DFT results

rock-salt PbTe; DFT (PBEsol) (remark: without LO-TO splitting); highest optical phonon frequency at Γ: 46 cm⁻¹ [measured: highest zone-centre phonon = 25.81 cm⁻¹ (rocksalt, single crystal, 100 K, inelastic neutron scattering)]
ScInN$_2$ (P4/mmm, #123), +1.12% shear strain between [100] and [001]; MACE-MPA-0 (machine-learned potential) (remark: without LO-TO splitting); highest optical phonon frequency at Γ: 466 cm⁻¹
HgZn$_3$S$_3$Se (P3m1, #156); Stillinger-Weber (force field) (remark: without LO-TO splitting); highest optical phonon frequency at Γ: 458 cm⁻¹
RhCu$_3$ (Cmme, #67); PET-OMat-S (machine-learned potential) (remark: without LO-TO splitting); highest optical phonon frequency at Γ: 248 cm⁻¹
BeTe (F$\bar{4}$3m, #216); DFT (PBE) (remark: without LO-TO splitting); highest optical phonon frequency at Γ: 457 cm⁻¹ [measured: BeTe (F-43m): highest zone-centre phonon = 461 cm⁻¹ (film, Raman scattering)]
HfZr2Se6 (I4/mmm); MACE-MPA-0 (machine-learned potential) (remark: without LO-TO splitting); highest optical phonon frequency at Γ: 174 cm⁻¹
Mo$_2$Se$_3$Te (P3m1, #156), -3% biaxial strain in the (0001) plane; PBE+D3(BJ) (remark: without LO-TO splitting); highest optical phonon frequency at Γ: 351 cm⁻¹
In5GaAl2As6Sb2 (Pm); PET-MAD-S 1.6 (machine-learned potential) (remark: without LO-TO splitting); highest optical phonon frequency at Γ: 361 cm⁻¹
KSbS$_2$ (R$\bar{3}$m, #166); MACE-MPA-0+D3(BJ) (machine-learned potential) (remark: without LO-TO splitting); highest optical phonon frequency at Γ: 234 cm⁻¹
As$_2$SeTe$_2$ (R$\bar{3}$m, #166); PBE+D4 (remark: without LO-TO splitting); highest optical phonon frequency at Γ: 221 cm⁻¹
K4AsF (R-3m); PET-MAD-S 1.6 (machine-learned potential) (remark: without LO-TO splitting); highest optical phonon frequency at Γ: 349 cm⁻¹
NbS$_2$ (P$\bar{3}$m1, #164); r2SCAN+rVV10 (remark: without LO-TO splitting); highest optical phonon frequency at Γ: 401 cm⁻¹ [measured: NbS2 (3-layer polytype, R3m): highest zone-centre phonon = 450 cm⁻¹ (Raman spectroscopy)]
Mn$_6$AlGaC$_2$ (P4/mmm, #123); SevenNet-0 (machine-learned potential) (remark: without LO-TO splitting); highest optical phonon frequency at Γ: 587 cm⁻¹
layered lithium cobaltate, uniaxial strain ε = +3% along [0001]; DFT (PBEsol) (remark: without LO-TO splitting); highest optical phonon frequency at Γ: 578 cm⁻¹ [measured: unstrained LiCoO2 (rhombohedral layered, R-3m): highest zone-centre phonon = 595 cm⁻¹ (Raman spectroscopy)]
PtNiCu$_2$ (R$\bar{3}$m, #166); EAM (force field) (remark: without LO-TO splitting); highest optical phonon frequency at Γ: 284 cm⁻¹
SnNBr, sheet; DFT (PBE) (remark: without LO-TO splitting); highest optical phonon frequency at Γ: 712 cm⁻¹
NiHfTa$_2$O$_8$ (P2, #3); MACE-MPA-0 (machine-learned potential) (remark: without LO-TO splitting); highest optical phonon frequency at Γ: 817 cm⁻¹
ReTe$_2$ (P6$_3$/mmc, #194); rev-vdW-DF2 (remark: without LO-TO splitting); highest optical phonon frequency at Γ: 213 cm⁻¹
Cs$_2$SnI$_6$ (Fm$\bar{3}$m, #225), +2% uniaxial strain along [111]; PET-OMat-S (machine-learned potential) (remark: without LO-TO splitting); highest optical phonon frequency at Γ: 150 cm⁻¹
GeSiO$_4$ (Cmmm, #65), +1.2% uniaxial strain along [001]; DFT (PBEsol) (remark: without LO-TO splitting); highest optical phonon frequency at Γ: 869 cm⁻¹
Hg$_4$SSe$_3$ (P3m1, #156), on the lattice of Cd4SSe3; DFT (PBEsol) (remark: without LO-TO splitting); highest optical phonon frequency at Γ: 255 cm⁻¹
purple plague (AuAl2) (Fm-3m), +1% uniaxial strain along [111], other dimensions held; PET-OMAD-S (machine-learned potential) (remark: without LO-TO splitting); highest optical phonon frequency at Γ: 255 cm⁻¹
wurtzite AlP (P63mc); PBEsol+D3(BJ) (remark: without LO-TO splitting); highest optical phonon frequency at Γ: 446 cm⁻¹
cubic SrF$_2$ (Fm$\bar{3}$m, #225), +1% biaxial strain in the (110) plane, other dimensions held; r2SCAN meta-GGA (remark: without LO-TO splitting); highest optical phonon frequency at Γ: 285 cm⁻¹ [measured: unstrained SrF2 (fluorite, Fm-3m): highest zone-centre phonon = 383 cm⁻¹ (300 K)]
MoWO$_6$ (P4/mmm, #123), +1.5% biaxial strain in the (001) plane; DFT (PBEsol) (remark: without LO-TO splitting); highest optical phonon frequency at Γ: 918 cm⁻¹
CsLuS$_2$ (R$\bar{3}$m, #166); DFT (PBE) (remark: without LO-TO splitting); highest optical phonon frequency at Γ: 270 cm⁻¹
cubic NiO, at 15 GPa; rigid-ion Morse (force field) (remark: without LO-TO splitting); highest optical phonon frequency at Γ: 432 cm⁻¹ [measured: NiO (Fm-3m): highest zone-centre phonon = 399 cm⁻¹ (at room temperature, by infrared reflectivity, on a single crystal)]
Cr$_3$TaCN$_3$ (P3m1, #156), +1.6% uniaxial strain along [0001]; DFT (PBEsol) (remark: without LO-TO splitting); highest optical phonon frequency at Γ: 735 cm⁻¹
Hf2Zr3S10, sheet, -1.2% biaxial strain in its plane; PET-MAD-S 1.6 (machine-learned potential) (remark: without LO-TO splitting); highest optical phonon frequency at Γ: 343 cm⁻¹
GaAlP$_2$ (P$\bar{4}$m2, #115), +0.8% uniaxial strain along [100]; DFT (PBE) (remark: without LO-TO splitting); highest optical phonon frequency at Γ: 423 cm⁻¹
LaH$_2$F (P6/mmm, #191), +2% uniaxial strain along [11-20]; DFT (PBEsol) (remark: without LO-TO splitting); highest optical phonon frequency at Γ: 1115 cm⁻¹
CaF2-type CoSi$_2$, +0.8% biaxial strain in the (001) plane; GFN1-xTB (tight binding) (remark: without LO-TO splitting); highest optical phonon frequency at Γ: 334 cm⁻¹